First-principles data

When orthorhombic As3GaIn5Sb3 [Pmm2, no. 25] (under biaxial strain of +1.5% in the (100) plane) is calculated with PBEsol, the energy relative to the unstrained cell is 4.053 meV/atom and the mean in-plane stress, positive in tension is 1.427 GPa. When trigonal Mo2NbSe2Te4 [P3m1, no. 156] is calculated with HSE06, the calculated band gap is 0.0 eV. When orthorhombic MoNb6Pd [Cmmm, no. 65] (under 3 GPa pressure) is calculated with PBEsol, the density of states within about 0.2 eV of the Fermi level is 0.782 states/eV per atom. We ran EAM (force field) on Ag9Cu [C2/m] (remark: without LO-TO splitting) and found that its top optical phonon is 183 cm-1. When ZnWN2 [P63mc] (at 20 GPa) is calculated with PBEsol, the density of states within about 0.2 eV of the Fermi level is 0.023 states/eV per atom. We ran PBEsol+DMFT on tetragonal CoMn3Ni4 [P4/mmm, no. 123] (under biaxial strain of +3% in the (001) plane) and found that its largest lasting moment of a d shell in the paramagnet is 2.912 μB and its largest instantaneous moment of a d shell is 3.239 μB. When monoclinic HfK2Li2S4 [C2/m, no. 12] (under +1.12% shear between [010] and [001]) is calculated with AM05, the calculated band gap is 1.5 eV. When trigonal sulfur [P3221, no. 154] is calculated with MACE-MPA-0+D3(BJ) (machine-learned potential), the volume is 26 Å³/atom. In the lab, S (Fddd) shows a volume of 25.32 Å³/atom (diffraction).